{"compound": "trigonal Al₄W₂Mo₃", "space_group": "P3̄m1, No. 164", "method": "PET-OMAD-S (machine-learned potential)", "remark": "without LO-TO splitting", "ω_max(Γ) [1/cm]": 358}
{"compound": "Hf6CdBi2", "space_group": "P-62m", "method": "r2SCAN", "mean atomic volume [Å³/atom]": 22.6}
{"compound": "rhombohedral CaAuAl₄Ge₂", "space_group": "R3̄m, No. 166", "method": "OFR2", "average DOS within approximately ±0.2 eV of the Fermi level [states/eV per atom]": 0.167}
{"compound": "tetragonal MnB", "space_group": "I4₁/amd, No. 141", "method": "PBEsol", "average DOS within approximately ±0.2 eV of the Fermi level [states/eV per atom]": 0.722, "spin polarization near the Fermi level [%]": 19.68, "polycrystalline shear modulus in the Voigt-Reuss-Hill approximation [GPa]": 181.3, "E_VRH [GPa]": 443.1, "elastic tensor component C11 [GPa]": 404.2, "elastic tensor component C12 [GPa]": 175.7}
{"compound": "K2Li4SbAs", "space_group": "Pmm2", "system": "+2.25% biaxial strain in the (001) plane", "method": "HSE06", "onset of the high-absorption region (α ≥ 10/μm) [eV]": 2.682, "reflectance at 589 nm [%]": 22.70, "refractive index at 589 nm": 2.814, "extinction coefficient k at 589 nm": 0.116, "refractive index at 193 nm": 0.943, "extinction coefficient k at 193 nm": 1.606}
{"compound": "beta-V2O5", "space_group": "P21/m", "system": "+2% biaxial strain in the (001) plane", "method": "r2SCAN+D3(BJ)", "longest V–neighbour distance in the first coordination sphere [Å]": 1.886, "perpendicular strain ε⊥ along the (001) normal [%]": -2.135}
{"compound": "orthorhombic Ag₄Cl₂IBr", "space_group": "Fmm2, No. 42", "method": "r2SCAN", "energy relative to the ordered I4̄ structure [meV atom⁻¹]": 1.447}
{"compound": "CO2", "space_group": "P42/mnm", "system": "at 2 GPa", "method": "evGW0@PBEsol", "calculated lowest direct bandgap [eV]": 11.45}
{"compound": "anticotunnite Mg₂Si", "system": "uniaxial strain ε = -0.8% along [001]", "method": "r2SCAN", "mean atomic volume [Å³/atom]": 19.4, "observed": "unstrained Mg2Si (Fm-3m): volume 21.22 Å³/atom (diffraction)"}
{"compound": "orthorhombic Ti₃Ni₄Ge₄", "space_group": "Immm, No. 71", "system": "P = 6 GPa", "method": "r2SCAN", "calculated band gap [eV]": 0.00}
{"compound": "monoclinic BaCaZnSe₃", "space_group": "Cm, No. 8", "method": "BLYP+D3", "remark": "doubtful: it includes the strain energy of another functional's geometry", "energy relative to the ordered Cmcm structure [meV atom⁻¹]": 101.9}
{"compound": "monoclinic TeAsCl", "space_group": "C2/m, No. 12", "method": "GW (G₀W₀@PBE)", "calculated band gap [eV]": 0.76}
{"compound": "orthorhombic Fe₅Ni₄Si₃", "space_group": "Imm2, No. 44", "method": "HISS", "net spin moment [Bohr magnetons per atom]": 1.39}
{"compound": "Ag3P11", "space_group": "Cm", "method": "PBEsol", "mean atomic volume [Å³/atom]": 19.8, "observed": "volume 20.31 Å³/atom (diffraction)"}
{"compound": "tetragonal Cs₂LiLuI₆", "space_group": "P4/mmm, No. 123", "system": "ordered, space group P4/mmm, 33% unlike pairs", "method": "HSE06", "calculated band gap [eV]": 2.51}
{"compound": "monoclinic TiAsSe₄", "space_group": "P2/m, No. 10", "method": "HSE06+D3(BJ)", "calculated band gap [eV]": 0.00}
{"compound": "VNi2Ga", "space_group": "P4/mmm", "method": "MACE-MPA-0 (machine-learned potential)", "incompressibility [GPa]": 166}
{"compound": "orthorhombic ordered AlP₀.₂₅As₀.₇₅", "space_group": "Amm2, No. 38", "method": "rev-vdW-DF2", "calculated lowest direct bandgap [eV]": 1.409}
{"compound": "trigonal Pt₃Ni₄Ge₄", "space_group": "P3m1, No. 156", "system": "uniaxial strain ε = +1.6% along [0001]", "method": "r2SCAN", "average transverse strain [%]": -0.491}
{"compound": "Ca2OsBiO6", "space_group": "R-3", "method": "MACE-MPA-0 (machine-learned potential)", "incompressibility [GPa]": 117}
{"compound": "hexagonal NiCo₆Ge", "space_group": "P6̄m2, No. 187", "method": "LDA", "net spin moment [Bohr magnetons per atom]": 1.07}
{"compound": "trigonal BaTiV₂O₈", "space_group": "P3̄m1, No. 164", "method": "CHGNet 0.3.0 (machine-learned potential)", "incompressibility [GPa]": 52}
{"compound": "tetragonal HfAuMn", "space_group": "I4mm, No. 107", "method": "PBEsol", "remark": "not the ground state", "mean atomic volume [Å³/atom]": 16.8}
{"compound": "orthorhombic Ba₂ZnAsSb", "space_group": "Cmc2₁, No. 36", "method": "HSE06", "calculated lowest direct bandgap [eV]": 1.170}